SevenNet-l3i5 (machine-learned potential) gives ordered PuSe0.25S0.75 (Pm-3m) an atomic volume of 22.8 Å³/atom.

Experiment gives Cl3GeRb (P21/m) a volume of 30.86 Å³/atom (diffraction). HSE06 predicts that Cl3GeRb (R-3) (remark: doubtful: two programs disagree under PBEsol) has an atomic volume of 39.3 Å³/atom.

PET-OMAD-S+D3(BJ) (machine-learned potential) predicts that F14N2Pd (I4/m) has an atomic volume of 13.2 Å³/atom.

rVV10 predicts that hexagonal Sb2Te (P-3m1) (+1.5% uniaxial strain along [11-20]) has an atomic volume of 34.0 Å³/atom.

PBEsol predicts that CuSc3 (Cmcm) has an atomic volume of 20.4 Å³/atom.

MACE-MPA-0 (machine-learned potential) predicts that Au3NbTe4 (P-42m) has an atomic volume of 30.9 Å³/atom.

r2SCAN gives LuBiO2 (R-3m) an atomic volume of 17.6 Å³/atom.

r2SCAN+D3(BJ) predicts that Al6CuRu2 (C2/c) (-1% [010] uniaxial strain) has an atomic volume of 16.1 Å³/atom.

r2SCAN gives Al3Ni4Pt (P4/mmm) an atomic volume of 12.0 Å³/atom.

rev-vdW-DF2 predicts that ordered GaTe0.5S0.5 (P-3m1) (-1.6% [1-100] uniaxial strain) has an atomic volume of 26.0 Å³/atom.

PBEsol gives Ge6MnNi4 (I-42m) an atomic volume of 14.7 Å³/atom.

r2SCAN predicts that LaCrS3 (R-3) has an atomic volume of 20.3 Å³/atom.

PBEsol predicts that Cu2CaSiTe4 (I-42m) has an atomic volume of 28.8 Å³/atom.

PET-OMat-S (machine-learned potential) predicts that AgInGeSe4 (I-4) has an atomic volume of 27.7 Å³/atom.

PBE+U gives K5VO5 (C2/c) an atomic volume of 18.4 Å³/atom.

PBEsol predicts that BaCu2Si2Sr (P-6m2) has an atomic volume of 23.0 Å³/atom.

r2SCAN gives AlIn5P4Sb2 (Cm) (-0.5% [010] uniaxial strain) an atomic volume of 27.7 Å³/atom.

As measured, C12H12O4 (C2/m) at ambient pressure has a volume of 9.20 Å³/atom (293 K, diffraction). LDA gives C12H12O4 (C2/m) (at a pressure of 1.5 GPa) an atomic volume of 7.4 Å³/atom.

PBEsol predicts that AgIr2Zn5 (I4/mmm) (-1% [100] uniaxial strain) has an atomic volume of 13.7 Å³/atom.

As measured, Ge (Fd-3m) has a volume of 22.64 Å³/atom (298 K, diffraction). r2SCAN gives diamond-cubic Ge (Fd-3m) an atomic volume of 22.9 Å³/atom.

SevenNet-l3i5+D3(BJ) (machine-learned potential) predicts that Cl6CsIrZn (P312) has an atomic volume of 28.7 Å³/atom.

r2SCAN gives TiTa3 (Fm-3m) an atomic volume of 17.8 Å³/atom.

WC predicts that Cs2F6LiN (Fm-3m) has an atomic volume of 14.3 Å³/atom.

r2SCAN predicts that Rh3Zn2In (P4/mmm) has an atomic volume of 14.3 Å³/atom.